Computed values

* B1 yttrium phosphide: PBEsol a-axis lattice constant 5.603 angstrom [experiment: a = 5.661 Å (NaCl type)]
* wurtzite-structure GaN containing 12.5 at.% zinc and 12.5 at.% tin relative to total cations, stress-free, one quasi-random Ga36Zn6Sn6N48 cell: PBEsol (remark: not checked against measurements) unit-cell parameter a 3.232 angstrom, c-axis lattice parameter 5.254 angstrom
* wurtzite Ga₀.₇₅Sc₀.₂₅N with 8.33% Lu on the cation sublattice, stress-free, one quasi-random Ga32Sc12Lu4N48 cell: r2SCAN+rVV10 (remark: not checked against measurements) unit-cell parameter a 3.316 angstrom, c-axis lattice parameter 5.194 angstrom
* wurtzite Zn₀.₆₇Mg₀.₃₃O:In with 8.33% cation-site substitution and 4.17% of cation sites vacant for charge compensation, stress-free, one quasi-random Zn26Mg16In4O48 cell: HSE06 (remark: not checked against measurements) unit-cell parameter a 3.329 angstrom, c-axis lattice parameter 5.034 angstrom
* antiperovskite Sc₃TlC: r2SCAN a-axis lattice constant 4.536 angstrom [experiment: a = 4.51 Å (powder)]
* polar orthorhombic (Pca21) HfO2 with uncompensated vacancies on 1.56% of the O sites, stress-free, Hf32O63 cell: LDA (remark: not checked against measurements) unit-cell parameter a 5.181 angstrom, lattice parameter b 4.976 angstrom, c-axis lattice parameter 4.988 angstrom
* a (001) superlattice of rutile TiO2 and SnO2, 1 and 1 cation planes in turn, stress-free, space group Cmm2, the ideal rutile cell's axes a ≤ b: LDA (remark: not checked against measurements) cell parameter a 4.653 angstrom, b 4.653 angstrom, c-axis lattice constant 3.051 angstrom, V_cell/Z 33.03 Å^3, largest absolute difference between a cell angle and 90° 0.3 deg
* Pca2₁ Hf₀.₅Zr₀.₅O₂, (001) film at +2% biaxial strain, one quasi-random Hf16Zr16O64 cell: LDA (remark: not checked against measurements) unit-cell parameter a 5.302 angstrom, lattice parameter b 5.097 angstrom, c-axis lattice parameter 4.949 angstrom
* LiRh₃ in Imm2, no. 44, axes a < c < b: r2SCAN a-axis lattice constant 2.654 angstrom, b 8.578 angstrom, c-axis lattice parameter 4.650 angstrom
* strontium-doped ZrO₂ in the polar Pca2_1 phase, Sr on 9.38% of cation sites with compensating V_O on 4.69% of O sites, stress-free, one quasi-random Zr29Sr3O61 cell: r2SCAN (remark: not checked against measurements) unit-cell parameter a 5.302 angstrom, lattice parameter b 5.123 angstrom, c-axis lattice parameter 5.181 angstrom
* sphalerite-type AlN with Ca and Ta occupying 8.33% and 4.17% of the cation sublattice, respectively, stress-free, one quasi-random Al42Ca4Ta2N48 cell: PBEsol (remark: not checked against measurements) unit-cell parameter a 4.464 angstrom
* PrAlO₃ perovskite, stress-free, space group R-3c, pseudocubic axes a ≤ b ≤ c: PBEsol cell parameter a 3.762 angstrom, b 3.763 angstrom, c-axis lattice constant 3.763 angstrom, V_cell/Z 53.25 Å^3
* wurtzite GaN with Sb on 25% of the cation sites, stress-free, one quasi-random Ga36Sb12N48 cell: LDA (remark: not checked against measurements) unit-cell parameter a 3.282 angstrom, c-axis lattice parameter 5.266 angstrom
* 12-formula-unit anatase TiO₂ cell containing 1 Mg_Ti and 1 oxygen vacancy (V_O), lowest arrangement found, stress-free, space group P1, the ideal anatase cell's axes a ≤ b: LDA (remark: not checked against measurements) cell parameter a 3.708 angstrom, b 3.787 angstrom, c-axis lattice constant 9.670 angstrom, V_cell/Z 33.95 Å^3, largest absolute difference between a cell angle and 90° 0.6 deg
* halite-type Al₀.₇₅Sc₀.₂₅N with indium replacing 12.5% of the host cations, stress-free, one quasi-random Al30Sc12In6N48 cell: PBEsol (remark: not checked against measurements) unit-cell parameter a 4.257 angstrom
* polar orthorhombic (Pca21) HfO2 with Sr on 3.12% of the cation sites and compensating vacancies on 1.56% of the O sites, (001) film at 0% biaxial strain, one quasi-random Hf31SrO63 cell: PBEsol (remark: not checked against measurements) unit-cell parameter a 5.240 angstrom, lattice parameter b 5.023 angstrom, c-axis lattice parameter 5.065 angstrom
* Pca2₁ HfO₂, (101) film at -2% biaxial strain: r2SCAN+rVV10 (remark: not checked against measurements) unit-cell parameter a 5.229 angstrom, lattice parameter b 4.918 angstrom, c-axis lattice parameter 5.036 angstrom
* wurtzite GaN with Gd on 16.7% of the cation sites, stress-free, one quasi-random Ga40Gd8N48 cell: r2SCAN+rVV10 (remark: not checked against measurements) unit-cell parameter a 3.290 angstrom, c-axis lattice parameter 5.267 angstrom
* rutile TiO2, (110) film at -1% biaxial strain, space group Imma, the ideal rutile cell's axes a ≤ b: r2SCAN+rVV10 (remark: not checked against measurements) cell parameter a 4.572 angstrom, b 4.572 angstrom, c-axis lattice constant 2.921 angstrom, V_cell/Z 30.53 Å^3, largest absolute difference between a cell angle and 90° 0.9 deg
* B3 (zinc blende) AlN substitutionally doped with 2.08 cation% Zn and 2.08 anion% O, stress-free, one quasi-random Al47ZnN47O cell: r2SCAN (remark: not checked against measurements) unit-cell parameter a 4.374 angstrom
* Pca21-phase Hf₀.₅Zr₀.₅O₂ doped with 3.12% Al and 3.12% Ga (cation-site basis) and containing 1.56% compensating O vacancies (O-site basis), stress-free, one quasi-random Hf15Zr15AlGaO63 cell: PBEsol (remark: not checked against measurements) unit-cell parameter a 5.233 angstrom, lattice parameter b 5.018 angstrom, c-axis lattice parameter 5.050 angstrom
* rhodium silicide in Pnma, no. 62: r2SCAN a-axis lattice constant 5.548 angstrom, b 3.093 angstrom, c-axis lattice parameter 6.380 angstrom [experiment: a = 5.553 Å (powder, on the paper's own axes)]
* rutile TiO2, (110) film strained 50% of the way to the lattice of WO2, space group Imma, the ideal rutile cell's axes a ≤ b: r2SCAN+rVV10 (remark: not checked against measurements) cell parameter a 4.676 angstrom, b 4.676 angstrom, c-axis lattice constant 2.861 angstrom, V_cell/Z 31.27 Å^3, largest absolute difference between a cell angle and 90° 1.5 deg
* AlB2-type yttrium diboride in P6/mmm, no. 191: PBEsol a-axis lattice constant 3.272 angstrom, c-axis lattice parameter 3.827 angstrom [experiment: a = 3.298 Å (AlB2 type)]